Calculated properties

NbPd2Al [P4/mmm], 2 GPa / DFT (r2SCAN) / lowest zone-center optical phonon frequency (negative if imaginary) 117.3 cm⁻¹
cubic TiS2 [Fd-3m] / HSEsol / theoretical band-gap energy 0.16 eV; vs measured: TiS2 (P-3m1): band gap = 0.2 eV (approximate, degenerate semiconductor)
MgCd2Hg2Se5 [Imm2], in the MgCd2Hg2S5 lattice / DFT (r2SCAN) / theoretical E_g^dir 0.785 eV
Ba2AuO2Br [R-3m] / MACE-MPA-0 (machine-learned potential) / formation energy per atom -2.12 eV per atom
Zn4SSe3 [I-42m], uniaxial strain ε = +1% along [001] / DFT (LDA) / energy difference ΔE with respect to the unstrained lattice 0.357 meV atom⁻¹ / σ (uniaxial, tension positive) 0.539 GPa
Cd3SeTe2 [Imm2] / HISS / theoretical E_g^dir 1.712 eV
Zn3TiRh4 [P4/mmm], in the Al3TiRh4 lattice / DFT (r2SCAN) / nearest-neighbor distance averaged over all atoms 2.603 Å / mean distance between the zinc site and the 8 closest atoms 2.604 Å
SrAg2SiS4 [I222] / MVS / hole effective mass m_h* harmonically averaged over directions 0.454 m0
Rb2MnF5Br [I4mm] / hybrid DFT (HSE06) / maximum site-projected spin moment 2.981 Bohr magnetons
GaAl3N2P2 [Cmm2] / MACE-MPA-0 (machine-learned potential) / VRH shear modulus G 47.21 GPa / VRH-averaged elastic modulus E 124.1 GPa / polycrystalline Poisson's ratio ν (Hill average) 0.314 / empirical Vickers hardness estimate 7.129 GPa / isotropic aggregate V_P 7.246 km s⁻¹ / aggregate shear-wave velocity V_S 3.773 km s⁻¹
Pt2CuGa2 [P-3m1] / WC / theoretical band-gap energy 0.00 eV
MgZnO2 [P-4m2], +2% biaxial strain in the (001) plane, other dimensions held / vdW-DF-C09 / theoretical band-gap energy 1.71 eV; vs measured: MgZnO2 (alloy, P63mc): band gap = 4.5 eV (film)
perovskite magnesium metagermanate / DFT (r2SCAN) (remark: doubtful) / hole effective mass m_h* harmonically averaged over directions 1.817 m0
W2MnRu [Fm-3m] / DFT (LDA) (remark: doubtful) / mean magnitude of the group velocity on the Fermi surface 2.897 10⁵ m/s
Al2SbBi [I-42d] / r2SCAN+rVV10 / volume per atom 30.5 Å³ per atom
Li2CdI4 [P-42m] / DFT (PBEsol) / elastic Debye temperature θ_D 110.7 K
TaRuIrCu [Pmmm] / SOGGA / formation energy per atom -0.27 eV per atom
SrMgCu2Zn2 [P-3m1] / PET-OMat-S (machine-learned potential) / volume per atom 19.8 Å³ per atom
LiYAuAl [F-43m] / PET-OMat-S (machine-learned potential) / formation energy per atom -0.63 eV per atom
FrMnBr2Cl [Cmcm] / DFT (PBEsol) (remark: not the ground state) / total magnetic moment per atom 1.00 Bohr magnetons per atom
Hf3SnO8 [P-43m] / hybrid DFT (HSE06) / theoretical band-gap energy 5.83 eV
NiPd3Zn4As4 [P-43m] / DFT (LDA) / formation energy per atom -0.29 eV per atom
IrPtSn4 [P4/mmm], (001)-plane biaxial strain: +0.8% / DFT (r2SCAN) / ε_zz (z normal to the (001) plane) -0.781 %
RuRhPtAl3 [Amm2] / DFT (r2SCAN) / longest Rh–X distance (X = first-shell neighbor) 3.084 Å
Ti6Zn2C [P4/mmm] / DFT (LDA) / N(E) within ~0.2 eV of E_F 0.922 states/eV per atom
K3HF2 [P-3m1] / DFT (PBEsol) / formation energy per atom -1.89 eV per atom
Li3YSb2 [P-3m1] / mBEEF / N(E) within ~0.2 eV of E_F 0.038 states/eV per atom
cubic CsPbF3 [Pm-3m] / DFT (r2SCAN) / unit cell dimension a 4.833 Å / crystallographic density D_x 5.840 g/cm³ / nearest-neighbor distance averaged over all atoms 2.617 Å / average distance between Cs and its 12 nearest neighbours 3.418 Å; vs measured: a = 4.8 Å, density = 6 g/cm³
MgSc2Ag [Fm-3m] / hybrid DFT (HSE06) (remark: without LO-TO splitting) / highest optical phonon frequency at Γ 269 cm⁻¹
YZnGa [P63mc], 8 GPa / hybrid DFT (HSE06) / lowest zone-center optical phonon frequency (negative if imaginary) 130.4 cm⁻¹
Cu2ZnSnSe3S [Cm] / DFT (PBEsol) (remark: without LO-TO splitting) / highest optical phonon frequency at Γ 305 cm⁻¹
PdNiP [P-62m] / r2SCAN+rVV10 / N(E) within ~0.2 eV of E_F 0.576 states/eV per atom